Crystal  Symmetry  System  lab value  Functional  Remark  Result
MgCd5S3Te3  #6  neutral S vacancy (next to 4 Cd), relative to the pure elements, supercell of 24 atoms  -  r²SCAN  doubtful: it includes the strain energy of another functional's geometry  formation energy 3.20 eV
ZnCd3Te4  P-43m  -  -  SevenNet-0 (machine-learned potential)  -  energy of mixing from ZnTe and CdTe in the R3m structure 4.991 meV/atom
WZ aluminium arsenide  -  neutral Al vacancy, 72-site supercell, μ_Al at the Al-rich limit  -  PET-OMat-S (machine-learned potential)  -  formation energy 3.62 eV
CsTlAgTiF6  #216  -  -  RPBE  doubtful: it includes the strain energy of another functional's geometry  energy of mixing from Tl2AgTiF6 and Cs2AgTiF6 in the Fm-3m structure 5.453 meV/atom
CdHgS2(11-20) slab  #156  8.3 Å thin film  -  PET-OMat-S+D3(BJ) (machine-learned potential)  -  surface energy 0.41 J/m2
CoAg(11-20) slab  #187  8.0 Å thin film  -  GGA-PBEsol  -  density of states within about 0.2 eV of the Fermi level 1.085 states/eV per atom; spin polarisation near the Fermi level -66.79 %; largest spin moment on one atom 1.829 μB
MgCdZnS3  #156  Hg incorporated on the Cd sublattice (site 2 of 2), site fraction 1/6  -  optB88-vdW  -  calculated widest gap near the Fermi level 1.491 eV; calculated gap between filled and empty levels 1.491 eV
CsRbLiInCl6  #216  -  -  GGA-PBEsol  -  mean electronic relative permittivity 3.148; long-wavelength refractive index (mean over directions) 1.774; birefringence (extraordinary less ordinary index) 0.000
KTl2Li3I3Br3  #8  -  -  GGA-PBEsol  -  mean electronic relative permittivity 4.517; long-wavelength refractive index (mean over directions) 2.125
HfPt2Se6  #12  -  -  PBE+D3(BJ)  -  lowest optical phonon at the zone centre (negative if imaginary) -47.99 cm⁻¹
tin(IV) selenide  #227  -  SnSe2 (trigonal, P-3m1): density 6.01 g/cm³  GGA-PBE  -  density 5.431 g/cm³; mean distance to the nearest neighbour 2.752 Å; lattice constant a 11.06 Å; mean distance from Se to its 3 nearest neighbours 2.752 Å
1T-titanium(IV) selenide  -  2D sheet, 5-layer stack  -  PBE+D3(BJ)  -  work function 5.33 eV
Na3Li5Se4  #215  -  -  r²SCAN+D3(BJ)  -  mean electron effective mass 0.29 m_e
4H-Ge  P63/mmc  (0001) surface, 19.7 Å film, hydrogen-capped  -  HSE  -  calculated smallest direct gap 0.777 eV
Mg2SnZnO4(110) slab  #107  10.9 Å thin film  -  SevenNet-l3i5 (machine-learned potential)  -  surface energy -0.02 J/m2
GaAl5AsP5  #8  -  -  r²SCAN  -  density of states within about 0.4 eV of the Fermi level 0.187 states/eV per atom
TiTaAlC  #186  neutral Ti vacancy, relative to the pure elements, supercell of 32 atoms  -  PET-MAD-S 1.6 (machine-learned potential)  -  formation energy 4.61 eV
ScTaO4  I-4m2  (100) surface, 7.8 Å film  -  GGA-PBEsol  -  electron affinity 3.66 eV
β-lead monoxide  -  2D sheet, 2-layer stack  -  PBE+D3(BJ)  -  cleavage energy 0.41 J/m2
InGaAl2P4(11-20) slab  #156  3.9 Å thin film  -  HSE06@PBE  -  ionization energy 6.31 eV
MgCdSe2(010) slab  #31  8.5 Å thin film  -  HSE06@PBE  -  ionization energy 6.72 eV
MgZnO2  P4/mmm  (110) surface, 4.3 Å film  MgZnO2 (alloy, P63mc): band gap 4.5 eV (film)  HSE  -  calculated smallest direct gap 3.971 eV
calcium boride(110) slab  #221  14.7 Å thin film  -  DFT-LDA  doubtful: it includes the strain energy of another functional's geometry  surface energy 3.23 J/m2
Ag3In  #12  Pb incorporated on the In sublattice, doped with 25% lead  -  r²SCAN  -  lattice constant a 12.74 Å; lattice constant b 3.024 Å; lattice constant c 9.955 Å; mean distance from the doped site to its 12 nearest neighbours 3.179 Å; change in volume per atom 3.237 %
antimony tritelluride  #166  2D sheet, 3-layer stack  -  PBE+D3(BJ)  -  electron affinity 4.30 eV
Sc2In2AlN5  Imm2  neutral Sc-on-In antisite (site 2 of 2), 30-atom cell, from the pure elements  -  GGA-PBEsol  -  formation energy -4.74 eV
hcp metallic lead(10-10) slab  #194  14.9 Å thin film  Pb (Fm-3m): work function 4 eV (value at 0 K)  GGA-PBEsol  -  work function 3.81 eV
rhombohedral BFO  -  -  ordered moment 3.75 μB (R3c, for Fe)  AM05  -  largest spin moment on one atom 3.490 μB
B2NP  Cm  Si substituting for N (site 1 of 3), 1 in 8  -  r²SCAN  doubtful: it includes the strain energy of another functional's geometry  substitution energy 2.18 eV
InGaSSe  #160  Cd incorporated on the In sublattice, site fraction 1/7  -  PBE+D3(BJ)  -  lattice constant a 3.823 Å; lattice constant c 23.52 Å; mean distance from the doped site to its 4 nearest neighbours 2.612 Å; change in volume per atom -0.989 %
ε-GaTe  P-6m2  sheet, 2 layers  GaTe (P63/mmc): smallest direct gap 1.45 eV (film, optical transmission)  HSE06@PBE  -  calculated smallest direct gap 1.891 eV
SnGeO4(100) slab  #113  4.7 Å thin film  -  PBE0@PBE  -  electron affinity 5.04 eV